Formula; Space group; Case; Method; Remark; Result; experimental value
SmCoO₃ perovskite; -; -; r²SCAN; -; bulk modulus 209 GPa; -
orthorhombic MnFeCo₄Ge₂; Amm2; ISPIN = 1; r²SCAN; -; formation energy 0.30 eV/atom; -
orthorhombic DyLuS₃; Pnma; (100) surface; r²SCAN; -; surface energy 0.69 J/m2; -
tetragonal Pd₈Ag₂As; P4/mmm; C interstitial (Cᵢ); r²SCAN; -; "binding energy of one added C atom -0.02 eV; volume that one added C atom takes up 8.2 Å³; change of the cell's net moment with one C atom added 0.00 μB"; -
HfO2: monoclinic HfO2 with 3 O added, in charge state −2, structure 2a8e43; -; -; r²SCAN; -; energy from the start -0.68 eV; -
CsBaBr3; Pnma; -; an estimate of Eu²⁺'s light (r2SCAN+U ΔSCF and a learned potential's force constants); -; "estimated Stokes shift of Eu²⁺ 0.18 eV; estimated width of Eu²⁺'s emission band at 300 K 161 meV"; -
Ba2AcNbO6; R-3; element: O, temperature: 1200, vacancies: 2; PET-MAD, by classical dynamics; an upper limit; "log10 of O's tracer diffusion coefficient (or its upper limit) at 1200 K with 2% of its sites empty, in dynamics under a universal potential -6.68 cm²/s; log10 of O's ionic conductivity (or its upper limit) at 1200 K with 2% of its sites empty, in dynamics under a universal potential -1.68 S/cm"; -
trigonal In₂Ga₂Sn₅S₁₆; P3̄m1; (0001) surface; HSE06, with the vacuum from r2SCAN+rVV10; -; "ionisation energy by HSE06 7.36 eV; electron affinity by HSE06 at the most stable face 6.92 eV"; -
Nb3WB4; Amm2; -; r²SCAN; -; "density 9.46 g/cm³; energy above competing phases -6 meV/atom; cohesive energy 7.25 eV/atom; states at Fermi level 0.29 per eV per atom"; -
Si: the Si(001) surface with 3 O and 1 H added, structure 0edd34; -; -; r²SCAN; -; energy from the start -8.80 eV; -
K2LiTlCl6; Fm-3m; (110) surface; r2SCAN+rVV10; -; "semilocal ionisation energy 7.74 eV; semilocal electron affinity 5.60 eV"; -
Hf3N4; C2/m; -; r²SCAN; -; "density 10.69 g/cm³; energy above competing phases -86 meV/atom; cohesive energy 7.34 eV/atom"; Hf3N4 (cubic (c-Hf3N4), I-43d): density = 13.06 g/cm³
elpasolite Cs2NaLaCl6; Fm-3m; -; HSE; -; theoretical least direct gap 6.52 eV; -
rhombohedral RbYO₂; R3̄m; -; r2SCAN+rVV10; -; formation energy -3.02 eV/atom; -
cubic LiSc₂Ru; Fm3̄m; (331) surface; r2SCAN+rVV10; -; surface energy 1.56 J/m2; -
ScTa3N6; C2/m; -; r²SCAN; -; volume 12.5 Å³/atom; -
rhombohedral NaYMgCl₆; R3; -; r2SCAN+rVV10; -; formation energy -2.41 eV/atom; -
Rh contact to GaP(110) with 1 monolayers of interfacial AlP; -; -; GGA-PBEsol; -; "log10 of the density of mid-gap states 13.94 per eV and cm²; work of separation 2.05 J/m²"; -
orthorhombic ThNi; Cmcm; (010) surface, ISPIN = 1; GGA-PBE; -; surface energy 0.97 J/m2; -
thiospinel CuNi₂S₄; -; -; GGA-PBE; -; formation energy -0.32 eV/atom; -
triclinic BeNiF₆; P1; -; HSE; -; theoretical least direct gap 3.60 eV; -
tetragonal TmYBC₂; I4mm; (110) surface; GGA-PBE; -; "barrier to splitting gaseous NH3 in PBE 0.00 eV; barrier to splitting adsorbed NH3 in PBE 0.40 eV; transition-state energy for splitting NH3 in PBE -0.40 eV; adsorption energy of whole NH3 in PBE -0.80 eV; energy of NH3's fragments side by side in PBE -1.73 eV"; -
wurtzite-derived BeSiN₂; -; -; DD-r2SCANH; -; excess of the least direct gap over the band gap by DD-r2SCANH 0.17 eV; -
tetragonal KLiNb₂O₆; P4mm; -; HSE06+D3; -; "theoretical least direct gap 3.35 eV; density 4.39 g/cm³; energy above competing phases 53 meV/atom"; -
orthorhombic BeInF₃; Pbcm; (121) surface; r2SCAN+rVV10; perhaps lowered by a distortion; surface energy 0.25 J/m2; -
tetragonal Ba₄Y₃Pb₄; P4̄2m; -; GGA-PBE; -; formation energy -0.45 eV/atom; -
pyrochlore Hg₂Ta₂O₇; -; -; HSE; -; theoretical band gap 2.09 eV; band gap = 1.8 eV (n-type electrode)
cubic FrPaO₃; Pm3̄m; -; HSE; -; theoretical least direct gap 4.68 eV; -
orthorhombic NdPO₄; C222; -; r²SCAN; -; volume 14.5 Å³/atom; NdPO4 (P21/c): volume = 12.14 Å³/atom (diffraction)
orthorhombic AgInS₂; Pna2₁; -; r²SCAN; -; volume 24.7 Å³/atom; volume = 24.22 Å³/atom (diffraction)
cubic Ra₂SrTeO₆; Fm3̄m; -; r²SCAN; -; theoretical band gap 3.98 eV; -
4H polytype of SiC containing 10^19.4 Al dopant atoms/cm³ after growth at 2200 °C in a 10^−1 bar hydrogen ambient with anion share 0.9; -; -; HSE06 defect energies in mass action; hydrogen from H2 or its compound with the anion, whichever gives it the lower chemical potential; "log10 of the holes per cm³ 18.21; supersaturation -0.805 eV"; -